Crystal; Space group; System; experiment; Theory; Remark; Result
cesium nickel rhodium sulfide Cs2NiRhS4; P2/m, #10; (1+1) SL; -; SOGGA; -; net magnetic moment 0.12 μB per atom
yttrium silver silicide YAgSi; P63/mmc, #194; -; -; r2SCAN; -; density of states within about 0.4 eV of the Fermi level 0.354 states/eV per atom
Co2CuAl2 intermetallic; I4mm, #107; -; -; r2SCAN; -; "density 6.837 g/cm³; mean distance to the nearest neighbour 2.436 Å; lattice constant a 2.820 Å; lattice constant c 14.37 Å; mean distance from Co to its 8 nearest neighbours 2.451 Å"
CaLaCu2Si2Ge2; Amm2; 1 + 1 superlattice; -; PBEsol; -; volume 18.4 Å³ per atom
6R-tantalum disulphide; -; -; TaS2 (Fmm2): volume 35.06 Å³/atom (diffraction); r2SCAN+D3(BJ); -; volume 19.2 Å³ per atom
AlSb (aluminium antimonide); P63/mmc, #194; -; AlSb (F-43m): formation enthalpy -12.034 kcal/mol, or -0.26092 eV/atom (298 K); OFR2; -; formation energy 0.00 eV per atom
BaCaAu6Ga2; P4mm; 2 + 2 superlattice; -; OFR2; doubtful: it includes the strain energy of another functional's geometry; formation energy -0.53 eV per atom
Ta2WTi intermetallic; P4/mmm, #123; -; -; r2SCAN; -; volume 17.2 Å³ per atom
CdSe (cadmium(II) selenide); P63/mmc, #194; -; -; LDA; -; density of states within about 0.4 eV of the Fermi level 0.156 states/eV per atom
magnesium manganese molybdenum oxide MgMnMo2O8; P-1, #2; (2+2) SL; -; LDA+U; not the ground state; largest spin moment on one atom 4.440 μB
iridium nickel aluminum carbide Ir2Ni4Al2C; P4/mmm, #123; -; -; LDA; -; computed band gap 0.00 eV
Cs2Cd2PBi; P4mm, #99; -; -; revTPSS; -; density of states within about 0.4 eV of the Fermi level 0.104 states/eV per atom
Sr2Pd2Ga intermetallic; Fdd2, #43; -; -; HSE06; doubtful: it includes the strain energy of another functional's geometry; formation energy -0.78 eV per atom
Fe3CoPd2 intermetallic; P2/m, #10; -; -; r2SCAN; -; "density of states within about 0.4 eV of the Fermi level 0.514 states/eV per atom; spin polarisation near the Fermi level -52.39 %; largest spin moment on one atom 3.108 μB"
strontium tin oxide Sr6Sn2O; P-3m1, #164; -; -; MACE-MPA-0 (machine-learned potential); -; volume 31.7 Å³ per atom
3R-niobium(IV) sulfide; -; -; NbS2 (phase not stated): band gap 0 eV (a metal, no gap); HSE06+D3(BJ); -; computed band gap 0.00 eV